First-principles data

When orthorhombic VTi2ZrSi4 (Pmmm) is calculated with PET-OMat-S (machine-learned potential), the average volume per atom is 15.1 Å^3/atom. We ran PBE+D3 on rhombohedral arsenic selenide (As2Se3) (R-3m) and found that its average volume per atom is 23.3 Å^3/atom. In experiments on As2Se3 (P21/c), the volume is 25.93 Å³/atom (diffraction). When rhombohedral AgLiNa2Cl4 (R-3m) is calculated with PET-OMat-S (machine-learned potential), the average volume per atom is 21.4 Å^3/atom. We ran PBEsol on Ta2O5 (Cmmm) and found that its average volume per atom is 13.8 Å^3/atom. In experiments on Ta2O5 (Pmmm), the volume is 12.73 Å³/atom (diffraction). When orthorhombic ordered CsPbCl1.5I1.5 (Pmmm) is calculated with LDA, the average volume per atom is 39.8 Å^3/atom. We ran PW91 on orthorhombic GaInCdO4 (Imma) and found that its average volume per atom is 13.2 Å^3/atom. When wurtzite CdS (P63mc) is calculated with PBE, the average volume per atom is 26.1 Å^3/atom. Experimentally, CdS (P63mc) has a volume of 25.12 Å³/atom (diffraction). We ran PBEsol on orthorhombic ordered Sn0.5Si0.5O2 (C2221) and found that its average volume per atom is 16.1 Å^3/atom. We ran PBEsol on trigonal GeSi2 (P-3m1) and found that its average volume per atom is 21.0 Å^3/atom. We ran PBE on TiSiO4 (Cmmm) and found that its average volume per atom is 9.4 Å^3/atom. We ran Stillinger-Weber (force field) on Cd6S5Se (P1) and found that its average volume per atom is 25.3 Å^3/atom. When tetragonal ordered AgSbTe0.5Se1.5 (I4/mmm) is calculated with SevenNet-l3i5 (machine-learned potential), the average volume per atom is 25.1 Å^3/atom. When Ti4N4SO (Cm) is calculated with r2SCAN, the average volume per atom is 16.7 Å^3/atom. We ran r2SCAN on tetragonal ordered Al0.5Ga0.5P (P-4m2) and found that its average volume per atom is 20.6 Å^3/atom. When WMo3 (Cmme) is calculated with PBE, the average volume per atom is 15.9 Å^3/atom. When manganese aluminum boride MAB phase (Cmmm) is calculated with r2SCAN, the average volume per atom is 8.9 Å^3/atom. Experimentally, it has a volume of 9.35 Å³/atom (diffraction). When monoclinic GaAlO3 is calculated with LDA, the average volume per atom is 10.0 Å^3/atom. We ran PBE on monoclinic Ge3SSeTe (Cm) and found that its average volume per atom is 24.8 Å^3/atom. When monoclinic VNbTiN3 (C2) is calculated with PBEsol, the average volume per atom is 9.5 Å^3/atom. We ran Stillinger-Weber (force field) on rhombohedral ordered Hg0.4Zn0.6S (R3m) and found that its average volume per atom is 21.8 Å^3/atom. We ran PBE on orthorhombic ordered Ge0.25Sn0.25Si0.5O2 (Pmmm) and found that its average volume per atom is 9.7 Å^3/atom. When fcc copper is calculated with PBE, the average volume per atom is 11.9 Å^3/atom. Measurements on Cu (Fm-3m) find a volume of 11.81 Å³/atom (diffraction). When monoclinic Zr5HfCN5 (Cm) is calculated with PET-MAD-S 1.6 (machine-learned potential), the average volume per atom is 12.2 Å^3/atom. When tetragonal ordered Ba0.5Ca0.5TiO3 (P4/mmm) is calculated with MACE-MPA-0 (machine-learned potential), the average volume per atom is 12.4 Å^3/atom.